{"formula": "ordered Ge₀.₅Si₀.₅C", "sg": "P-4m2, #115", "xc": "PET-MAD-S 1.6+D3(BJ) (machine-learned potential)", "mean phonon thermal conductivity κ_ph at a temperature of 300 K [W/(m·K)]": 220.9, "basal-plane (⊥ c) lattice thermal conductivity at T = 300 K [W/(m·K)]": 229.4, "phonon thermal conductivity along the c-axis at 300 K [W/(m·K)]": 203.9, "lattice thermal conductivity (κ_xx + κ_yy + κ_zz)/3 at 300 K with one isotope per element [W/(m·K)]": 356.3}
{"formula": "BaMg2P2", "sg": "P-3m1", "xc": "PET-MAD-S 1.6+D3(BJ) (machine-learned potential)", "mean phonon thermal conductivity κ_ph at a temperature of 300 K [W/(m·K)]": 6.943, "basal-plane (⊥ c) lattice thermal conductivity at T = 300 K [W/(m·K)]": 7.332, "phonon thermal conductivity along the c-axis at 300 K [W/(m·K)]": 6.166, "lattice thermal conductivity (κ_xx + κ_yy + κ_zz)/3 at 300 K with one isotope per element [W/(m·K)]": 7.061}
{"formula": "LiMgAs", "sg": "F-43m", "case": "at 10 GPa", "xc": "PET-OMat-S (machine-learned potential)", "mean phonon thermal conductivity κ_ph at a temperature of 300 K [W/(m·K)]": 20.69, "lattice thermal conductivity (κ_xx + κ_yy + κ_zz)/3 at 300 K with one isotope per element [W/(m·K)]": 20.98}
{"formula": "perovskite KMgF3", "sg": "Pm-3m", "case": "+2.4% biaxial strain in the (001) plane", "xc": "PET-OMAD-S (machine-learned potential)", "mean phonon thermal conductivity κ_ph at a temperature of 300 K [W/(m·K)]": 4.669, "basal-plane (⊥ c) lattice thermal conductivity at T = 300 K [W/(m·K)]": 4.324, "phonon thermal conductivity along the c-axis at 300 K [W/(m·K)]": 5.359, "lattice thermal conductivity (κ_xx + κ_yy + κ_zz)/3 at 300 K with one isotope per element [W/(m·K)]": 4.718, "lab value": "unstrained KMgF3 (Pm-3m): thermal conductivity 10 W/(m K) (295 K)"}
{"formula": "ordered BeTe₀.₇₅Se₀.₂₅", "sg": "P-43m, #215", "xc": "DFT (PBEsol)", "mean phonon thermal conductivity κ_ph at a temperature of 300 K [W/(m·K)]": 47.11, "lattice thermal conductivity (κ_xx + κ_yy + κ_zz)/3 at 300 K with one isotope per element [W/(m·K)]": 70.78}
{"formula": "aluminium phosphate", "sg": "I-4, #82", "case": "at p = 8 GPa", "xc": "PET-MAD-S 1.6 (machine-learned potential)", "mean phonon thermal conductivity κ_ph at a temperature of 300 K [W/(m·K)]": 14.01, "basal-plane (⊥ c) lattice thermal conductivity at T = 300 K [W/(m·K)]": 13.65, "phonon thermal conductivity along the c-axis at 300 K [W/(m·K)]": 14.71, "lattice thermal conductivity (κ_xx + κ_yy + κ_zz)/3 at 300 K with one isotope per element [W/(m·K)]": 14.02}
{"formula": "rock-salt strontium sulfide", "xc": "DFT (PBEsol)", "mean phonon thermal conductivity κ_ph at a temperature of 300 K [W/(m·K)]": 12.72, "lattice thermal conductivity (κ_xx + κ_yy + κ_zz)/3 at 300 K with one isotope per element [W/(m·K)]": 12.84}
{"formula": "3C-silicon carbide", "case": "-0.5% (001) biaxial strain", "xc": "PET-MAD-S 1.6 (machine-learned potential)", "mean phonon thermal conductivity κ_ph at a temperature of 300 K [W/(m·K)]": 497.6, "basal-plane (⊥ c) lattice thermal conductivity at T = 300 K [W/(m·K)]": 491.2, "phonon thermal conductivity along the c-axis at 300 K [W/(m·K)]": 510.3, "lattice thermal conductivity (κ_xx + κ_yy + κ_zz)/3 at 300 K with one isotope per element [W/(m·K)]": 566.9, "lab value": "unstrained SiC (3C, F-43m): thermal conductivity 5 W/(cm K) (298 K); unstrained SiC (β (3C), F-43m): thermal conductivity 490 W/(m K) (single crystal, 300 K)"}
{"formula": "CaMg₂As₂", "sg": "P-3m1, #164", "case": "+0.75% (0001) biaxial strain", "xc": "PET-MAD-S 1.6 (machine-learned potential)", "mean phonon thermal conductivity κ_ph at a temperature of 300 K [W/(m·K)]": 6.287, "basal-plane (⊥ c) lattice thermal conductivity at T = 300 K [W/(m·K)]": 6.873, "phonon thermal conductivity along the c-axis at 300 K [W/(m·K)]": 5.116, "lattice thermal conductivity (κ_xx + κ_yy + κ_zz)/3 at 300 K with one isotope per element [W/(m·K)]": 6.373}
{"formula": "zinc-blende InP", "sg": "F-43m", "case": "-0.75% uniaxial strain along [001]", "xc": "PET-MAD-S 1.6 (machine-learned potential)", "mean phonon thermal conductivity κ_ph at a temperature of 300 K [W/(m·K)]": 72.70, "basal-plane (⊥ c) lattice thermal conductivity at T = 300 K [W/(m·K)]": 73.07, "phonon thermal conductivity along the c-axis at 300 K [W/(m·K)]": 71.94, "lattice thermal conductivity (κ_xx + κ_yy + κ_zz)/3 at 300 K with one isotope per element [W/(m·K)]": 73.41, "lab value": "InP (F-43m): thermal conductivity 0.68 W/(cm K), or 68 W/(m K) (300 K, n-type); unstrained InP (F-43m): thermal conductivity 67 W/(m K) (298 K); unstrained InP (zincblende, F-43m): thermal conductivity 70 W/(m K) (298 K)"}
{"formula": "GaAl2P3", "sg": "I-4m2", "case": "-0.8% uniaxial strain along [001]", "xc": "PET-OMat-S (machine-learned potential)", "mean phonon thermal conductivity κ_ph at a temperature of 300 K [W/(m·K)]": 40.99, "basal-plane (⊥ c) lattice thermal conductivity at T = 300 K [W/(m·K)]": 46.49, "lattice thermal conductivity (κ_xx + κ_yy + κ_zz)/3 at 300 K with one isotope per element [W/(m·K)]": 41.87}
{"formula": "lithium calcium silicate", "sg": "I-42m, #121", "xc": "PET-OMAD-S (machine-learned potential)", "mean phonon thermal conductivity κ_ph at a temperature of 300 K [W/(m·K)]": 6.560, "basal-plane (⊥ c) lattice thermal conductivity at T = 300 K [W/(m·K)]": 7.491, "phonon thermal conductivity along the c-axis at 300 K [W/(m·K)]": 4.696, "lattice thermal conductivity (κ_xx + κ_yy + κ_zz)/3 at 300 K with one isotope per element [W/(m·K)]": 6.657}
{"formula": "tetragonal BaCu₂S₂", "case": "-3% (001) biaxial strain", "xc": "PET-MAD-S 1.6 (machine-learned potential)", "mean phonon thermal conductivity κ_ph at a temperature of 300 K [W/(m·K)]": 2.573, "basal-plane (⊥ c) lattice thermal conductivity at T = 300 K [W/(m·K)]": 2.669, "phonon thermal conductivity along the c-axis at 300 K [W/(m·K)]": 2.382, "lattice thermal conductivity (κ_xx + κ_yy + κ_zz)/3 at 300 K with one isotope per element [W/(m·K)]": 2.591, "lab value": "unstrained BaCu2S2 (I4/mmm): thermal conductivity 0.86 W/(m K) (polycrystal, 295 K, laser flash)"}
{"formula": "rutile tin dioxide", "sg": "P4₂/mnm, #136", "xc": "PET-MAD-S 1.6 (machine-learned potential)", "mean phonon thermal conductivity κ_ph at a temperature of 300 K [W/(m·K)]": 42.86, "basal-plane (⊥ c) lattice thermal conductivity at T = 300 K [W/(m·K)]": 36.07, "phonon thermal conductivity along the c-axis at 300 K [W/(m·K)]": 56.44, "lattice thermal conductivity (κ_xx + κ_yy + κ_zz)/3 at 300 K with one isotope per element [W/(m·K)]": 45.45, "lab value": "thermal conductivity 30.3 W/(m K) (ceramic, 311 K, 98% SnO2, bulk density 6.62 g/cm3), thermal conductivity 55 W/(m K) (rutile, in the basal plane), thermal conductivity 51.4 W/(m K) (tetragonal, single crystal, along c, 298 K, laser flash)"}
{"formula": "NiAs-type magnesium selenide", "xc": "PET-OMAD-S (machine-learned potential)", "mean phonon thermal conductivity κ_ph at a temperature of 300 K [W/(m·K)]": 4.637, "basal-plane (⊥ c) lattice thermal conductivity at T = 300 K [W/(m·K)]": 4.093, "phonon thermal conductivity along the c-axis at 300 K [W/(m·K)]": 5.725, "lattice thermal conductivity (κ_xx + κ_yy + κ_zz)/3 at 300 K with one isotope per element [W/(m·K)]": 4.761}
{"formula": "c-boron nitride", "xc": "DFT (PBEsol)", "mean phonon thermal conductivity κ_ph at a temperature of 300 K [W/(m·K)]": 879.1, "lattice thermal conductivity (κ_xx + κ_yy + κ_zz)/3 at 300 K with one isotope per element [W/(m·K)]": 1853, "lab value": "thermal conductivity 7.6 W/(cm K), or 760 W/(m K) (zincblende, 298 K)"}
{"formula": "O3-NaScO₂", "xc": "PET-OMat-S (machine-learned potential)", "mean phonon thermal conductivity κ_ph at a temperature of 300 K [W/(m·K)]": 9.755, "basal-plane (⊥ c) lattice thermal conductivity at T = 300 K [W/(m·K)]": 12.20, "phonon thermal conductivity along the c-axis at 300 K [W/(m·K)]": 4.861, "lattice thermal conductivity (κ_xx + κ_yy + κ_zz)/3 at 300 K with one isotope per element [W/(m·K)]": 9.758}
{"formula": "ordered Hf₀.₅Ti₀.₅O₂", "sg": "I4₁/amd, #141", "xc": "PET-OMat-S (machine-learned potential)", "mean phonon thermal conductivity κ_ph at a temperature of 300 K [W/(m·K)]": 1.825, "basal-plane (⊥ c) lattice thermal conductivity at T = 300 K [W/(m·K)]": 1.649, "phonon thermal conductivity along the c-axis at 300 K [W/(m·K)]": 2.179, "lattice thermal conductivity (κ_xx + κ_yy + κ_zz)/3 at 300 K with one isotope per element [W/(m·K)]": 1.828}
{"formula": "zinc-blende cadmium sulphide", "sg": "F-43m, #216", "xc": "DFT (PBEsol)", "mean phonon thermal conductivity κ_ph at a temperature of 300 K [W/(m·K)]": 15.78, "lattice thermal conductivity (κ_xx + κ_yy + κ_zz)/3 at 300 K with one isotope per element [W/(m·K)]": 16.66, "lab value": "CdS (P63mc): thermal conductivity 20 W/(m K) (300 K, approximate)"}
{"formula": "zinc-blende GaP", "sg": "F-43m", "xc": "PET-OMAD-S+D3(BJ) (machine-learned potential)", "mean phonon thermal conductivity κ_ph at a temperature of 300 K [W/(m·K)]": 99.83, "lattice thermal conductivity (κ_xx + κ_yy + κ_zz)/3 at 300 K with one isotope per element [W/(m·K)]": 112.4, "lab value": "thermal conductivity 110 W/(m K) (300 K)"}
{"formula": "Ga2SeS", "sg": "R3m", "xc": "PET-OMAD-S+D3(BJ) (machine-learned potential)", "mean phonon thermal conductivity κ_ph at a temperature of 300 K [W/(m·K)]": 15.02, "basal-plane (⊥ c) lattice thermal conductivity at T = 300 K [W/(m·K)]": 20.98, "phonon thermal conductivity along the c-axis at 300 K [W/(m·K)]": 3.075, "lattice thermal conductivity (κ_xx + κ_yy + κ_zz)/3 at 300 K with one isotope per element [W/(m·K)]": 15.79}
{"formula": "Ruddlesden-Popper Sr2TiO4", "sg": "I4/mmm", "case": "-2% biaxial strain in the (001) plane", "xc": "PET-MAD-S 1.6 (machine-learned potential)", "mean phonon thermal conductivity κ_ph at a temperature of 300 K [W/(m·K)]": 7.338, "basal-plane (⊥ c) lattice thermal conductivity at T = 300 K [W/(m·K)]": 8.422, "phonon thermal conductivity along the c-axis at 300 K [W/(m·K)]": 5.168, "lattice thermal conductivity (κ_xx + κ_yy + κ_zz)/3 at 300 K with one isotope per element [W/(m·K)]": 7.371, "lab value": "Sr2TiO4 (I4/mmm): thermal conductivity 2.9 W/(m K) (film, 200 nm, along c, 295 K, time-domain thermoreflectance)"}
{"formula": "TiSi₂C₃", "sg": "I-4m2, #119", "case": "-1% (001) biaxial strain", "xc": "PET-OMAD-S (machine-learned potential)", "mean phonon thermal conductivity κ_ph at a temperature of 300 K [W/(m·K)]": 114.8, "basal-plane (⊥ c) lattice thermal conductivity at T = 300 K [W/(m·K)]": 141.4, "lattice thermal conductivity (κ_xx + κ_yy + κ_zz)/3 at 300 K with one isotope per element [W/(m·K)]": 127.6}
{"formula": "α-boron", "case": "at p = 7.5 GPa", "xc": "PET-MAD-S 1.6 (machine-learned potential)", "mean phonon thermal conductivity κ_ph at a temperature of 300 K [W/(m·K)]": 115.5, "basal-plane (⊥ c) lattice thermal conductivity at T = 300 K [W/(m·K)]": 111.2, "phonon thermal conductivity along the c-axis at 300 K [W/(m·K)]": 124.1, "lattice thermal conductivity (κ_xx + κ_yy + κ_zz)/3 at 300 K with one isotope per element [W/(m·K)]": 133.0, "lab value": "B (phase not stated) at ambient pressure: thermal conductivity 27 W/(m K) (300 K); B (rhombohedral, R-3m) at ambient pressure: thermal conductivity 27 W/(m K) (298 K); B (β-rhombohedral, R-3m) at ambient pressure: thermal conductivity 0.276 W/(cm K) (polycrystal, 300 K, recommended value, high purity)"}